According to r²SCAN+rVV10, the (001) surface of NaHf3Pd5 (I4mm) has a surface formation energy of 0.68 J/m^2.
At the r²SCAN+rVV10 level, Cu1 P1 Ra1 (P63/mmc, no. 194) shows a magnetization M of 0.00 Bohr magnetons per atom.
At the r2SCAN level, the Pd3 Rb2 Sb1 (10-11) surface (R-3m, no. 166) shows a work function φ of 1.60 eV.
According to r2SCAN, the (111) surface of LiLu2Pd (Fm-3m) has a work function φ of 2.63 eV.
According to r²SCAN+rVV10, LaCuS2 (R-3m) has a formation energy from the elements of -1.50 eV atom⁻¹.
According to r2SCAN, O9 P3 Tl1 Zn1 (P-6c2, no. 188) has a formation energy from the elements of -2.13 eV atom⁻¹.
Experiment gives TaS2 (Fmm2) a volume of 35.06 Å³/atom (diffraction). At the rev-vdW-DF2 level, 3R-TaS2 shows a mean atomic volume of 19.3 Å³ per atom.
At the r²SCAN energies of spin-polarised determinants level, the VV⁰ defect in cubic SiC with two tin atoms in back positions at a strain of (−0.35, −0.35, +0.5)% shows an energy of the S = 0 state relative to the S = 1 state of 0.18 eV.